When TaMoN₂ (P-6m2) is calculated with r²SCAN, the average volume per atom is 10.4 Å³ per atom.
We ran r²SCAN on ZrMn₂Pd₉ (P4/mmm) (+2.4% uniaxial strain along [100]) and found that its calculated band gap Eg is 0.00 eV.
When In₂Sn₇ (P-31m) (+0.5% biaxial strain in the (0001) plane) is calculated with PBEsol, the average volume per atom is 26.6 Å³ per atom.
We ran r2SCAN+SOC on MoPt₃ (Pm-3m) and found that its calculated band gap Eg is 0.00 eV.
When C₆N₁₂O₁₆ (P2₁/c) (at 2 GPa) is calculated with r2SCAN+D3(BJ)-ATM, the average volume per atom is 10.7 Å³ per atom. In the lab, C6N12O16 (P21/c) at ambient pressure shows a volume of 12.14 Å³/atom (298 K, diffraction).
When SrPtI6 (R-3m) is calculated with DD-RSH-CAM, the calculated band gap Eg is 0.94 eV.
We ran PET-OMat-S (machine-learned potential) on Cr₆PdGa (Pm-3) and found that its lowest zone-centre optic mode frequency (negative when imaginary) is 111.0 cm⁻¹.
We ran HSE06+D3 on GaS (gallium(II) sulfide) (R-3m) (-1% biaxial strain in the (10-10) plane) and found that its calculated lowest direct bandgap is 2.730 eV, its hole conductivity effective mass (directional harmonic mean) is 0.488 mₑ, its E_strain is 1.443 meV atom⁻¹ and its direction-averaged in-plane stress σip (positive for tension) is -0.555 GPa. As measured, GaS (3-layer polytype, R-3m) has a band gap of 2.55 eV (film, room-temperature photoluminescence).
When NiAu3In (I4mm) (at 20 GPa) is calculated with LDA, the calculated band gap Eg is 0.00 eV.
When H6VO3F3 (R3m) (at 3 GPa) is calculated with r²SCAN, the max. atomic spin moment ms is 1.541 μ_B.
When Mn₂FeIn₃ (P4/mmm) is calculated with PBEsol, the net magnetic moment μ is 0.37 μB per atom.
When Pb₂Cd₃SeTe₄ (I4mm) (at 6 GPa) is calculated with r²SCAN, the DOS within ~0.2 eV of EF is 0.157 states/eV per atom.